Q: What does r2SCAN+rVV10 give for BaFe2Se3 in Pm?
A: The rms atomic displacement of barium per Cartesian direction at 298 K is 0.147 Å, the rms atomic displacement of iron per Cartesian direction at 298 K is 0.108 Å and the rms atomic displacement of selenium per Cartesian direction at 298 K is 0.131 Å.

Q: What does r²SCAN give for tellurium dioxide in No. 5?
A: The electronic part of the relative permittivity (ε_el) is 4.49, the lattice contribution to the static dielectric constant is 12.9, the index of refraction (n) is 2.12, the birefringence Δn is 0.373, the normal-incidence reflectivity from ε_∞ is 0.129 and the electronic polarisability is 6.13 Å³ per formula unit.
Experiment gives TeO2 (P41212) a refractive index of 2.27 (at 633 nm). Experiment gives TeO2 (alpha, tetragonal paratellurite, P41212) an electronic permittivity of 5.38 (single crystal, along c, 300 K, FT-IR reflectance). Experiment gives TeO2 (tellurite, Pbca) a size of the birefringence of 0.35 (single crystal, at 671 nm).

Task: estimate the r2SCAN with spin–orbit coupling result for electrons in C3H4AgN3 in Pna21.
Answer: 600 K Seebeck coefficient when doped to 1e+18 carriers per cubic centimeter -668 uV/K, 600 K Seebeck coefficient when doped to 1e+19 carriers per cubic centimeter -470 uV/K, 600 K Seebeck coefficient when doped to 1e+20 carriers per cubic centimeter -281 uV/K and 600 K Seebeck coefficient when doped to 1e+21 carriers per cubic centimeter -125 uV/K

Q: What does r²SCAN give for AlMo4S8 in R3m?
A: The total magnetic moment per atom is 0.08 μB per atom.

Q: What does r2SCAN with spin–orbit coupling give for n-type carriers in ordered SrTe₀.₅S₀.₅ in No. 166?
A: The maximum S²σ/τ at room temperature is 10 ×10¹⁰ W/(m K² s), the maximum S²σ/τ at 600 K is 28 ×10¹⁰ W/(m K² s) and the maximum S²σ/τ at 900 K is 51 ×10¹⁰ W/(m K² s).

Q: What does r²SCAN give for cobalt arsenide in No. 62?
A: The averaged Co self-IFC is 146 N/m and the averaged As self-IFC is 184 N/m.

Q: What does r²SCAN give for CaSnV2O8 in C2/m (at 300 K)?
A: The frequency ω at which the normalized cumulative κ_L of 100 nm grains reaches 50% is 77 1/cm and the frequency ω at which the normalized cumulative κ_L of 100 nm grains reaches 90% is 272 1/cm.

Task: estimate the r²SCAN result for ordered CdSiAs₀.₅P₁.₅ in No. 5 (at 600 K).
Answer: frequency ω at which the normalized cumulative κ_L of 100 nm grains reaches 50% 48 1/cm and frequency ω at which the normalized cumulative κ_L of 100 nm grains reaches 90% 171 1/cm

Q: What does r²SCAN give for CsAgSe4 in P212121?
A: The Fröhlich binding energy for holes is 22 meV and the Fröhlich polaron binding energy E_p (electron) is 17 meV.

Q: What does r²SCAN give for K₂MgSe₂O₆ in No. 166 (at 300 K)?
A: The frequency ω at which the normalized cumulative κ_L of 100 nm grains reaches 50% is 89 1/cm and the frequency ω at which the normalized cumulative κ_L of 100 nm grains reaches 90% is 305 1/cm.

Task: estimate the r²SCAN result for Ho₂CuS₂O₁₄Te₂ in No. 2.
Answer: rms atomic displacement of holmium per Cartesian direction at 0 K 0.032 Å, rms atomic displacement of copper per Cartesian direction at 0 K 0.041 Å, rms atomic displacement of tellurium per Cartesian direction at 0 K 0.033 Å, rms atomic displacement of sulfur per Cartesian direction at 0 K 0.041 Å and rms atomic displacement of oxygen per Cartesian direction at 0 K 0.060 Å

Task: estimate the r2SCAN+U result for Fe₂O₅P in No. 15 (at 300 K).
Answer: median phonon MFP for thermal transport 8.7 nm, median group speed of heat-conducting phonon modes 3.2 km/s and median τ of heat-carrying phonons 2.9 ps